rhombohedral Mg2RuZn3 [R-3m]
functional: r2SCAN
density: 6.09 g/cm³
energy above competing phases: -78 meV/atom
cohesive energy: 2.59 eV/atom
states at Fermi level: 0.33 per eV per atom

La2TiN3 [C2/c], (10-1) surface
functional: r2SCAN
surface energy: 1.03 J/m²

orthorhombic NaYSiO4(001) [Pnma]
functional: r2SCAN
ionization potential: 5.72 eV

Ta3Si2 [I-42m], (111) surface
functional: r2SCAN
surface energy: 2.24 J/m²

monoclinic Si4N5 [C2/m], compare: mixture
functional: LDA
volume in LDA: 11.03 Å³ per atom
formation energy in LDA: -1.323 eV per atom

hexagonal W8C7 [P-6m2]
functional: r2SCAN
calculated band gap: 0.00 eV

Sn2(BF4)F3 [P213]
functional: r2SCAN+rVV10
volume: 16.6 Å³ per atom
observed: Sn2(BF4)F3 (P21/c): volume = 16.80 Å³/atom (diffraction)

orthorhombic SmWN3(010) [Pna21]
functional: r2SCAN
surface energy: 1.59 J/m²

Ba4Sb2Te [Pnma]
functional: r2SCAN+rVV10
energy of formation: -1.49 eV per atom

monoclinic Li4Ca3Si2N6(10-1) [C2/c]
functional: r2SCAN+rVV10
ionization potential: 3.32 eV

RbTaO3 [Pm-3m]
functional: HSE06
calculated least direct gap: 3.93 eV
calculated band gap with spin-orbit coupling: 3.32 eV

orthorhombic Y3Si2 [Cmmm]
functional: r2SCAN
volume: 24.6 Å³ per atom

cubic ordered Cu3Ga0.75Al0.25 [Im-3m]
functional: r2SCAN
net moment: 0.00 μB per atom

triclinic NaMnW2O8 [P-1]
functional: HSE06
calculated least direct gap: 3.30 eV

rhombohedral ordered Ba0.75Ca0.25O [R-3m]
functional: HSE06
net moment: 0.00 μB per atom

monoclinic Re17OsGeAs41(100) [Cm]
functional: r2SCAN+rVV10
surface energy: 1.10 J/m²

double perovskite Ca3TeO6
functional: HSE06
calculated least direct gap: 5.74 eV

orthorhombic Al6As4S3 [Cmc21]
functional: r2SCAN+rVV10
energy of formation: -0.83 eV per atom

orthorhombic Th3UC4 [Cmmm]
functional: r2SCAN
volume: 18.3 Å³ per atom

trigonal Rb2Sc6Se9 [P-31m]
functional: r2SCAN
surface energy of the lowest termination of the easiest face: 0.28 J/m²

tetragonal ordered Mg0.75Zn0.25O [I4/mmm], start: r²SCAN
functional: GW (G₀W₀@r2SCAN)
calculated band gap: 5.36 eV

orthorhombic AgTaWS4 [Cmcm]
functional: r2SCAN+rVV10
density: 7.47 g/cm³
energy above competing phases: 35 meV/atom
cohesive energy: 5.48 eV/atom

ZrNi2Cd3 [Fd-3m]
functional: r2SCAN
density: 8.70 g/cm³
cohesive energy: 3.21 eV/atom
states at Fermi level: 0.343 per eV per atom

rhombohedral ordered ZnGa0.75Al1.25O4 [R32]
functional: HSE06, of the electrons alone, at long wavelengths
refractive index: 1.826
birefringence: 0.011

hexagonal Y2In4O9 [P63cm]
functional: HSE06
calculated band gap: 3.05 eV

MgRuSi [Pnma]
functional: r2SCAN
volume: 15.3 Å³ per atom

tetragonal VMnP(001) [P4/nmm]
functional: RPBE
remark: on (001), next to P and V
energy of N2's fragments side by side in RPBE: 1.10 eV

monoclinic KMnS2 [C2/m]
functional: HSE06
calculated band gap: 2.29 eV

K2CaAu3As3 [P63/mmc]
functional: r2SCAN
calculated band gap: 0.00 eV

rhombohedral NpZrC2 [R-3m]
functional: r2SCAN
density: 10.18 g/cm³
energy above competing phases: 46 meV/atom
cohesive energy: 6.93 eV/atom
states at Fermi level: 0.38 per eV per atom

NbCuAlSi [Pmmm]
functional: r2SCAN
shear modulus: 69 GPa
Young's modulus: 181 GPa

MgIn2Te4 [I-4]
functional: r2SCAN+rVV10
shear modulus: 14 GPa
Young's modulus: 37 GPa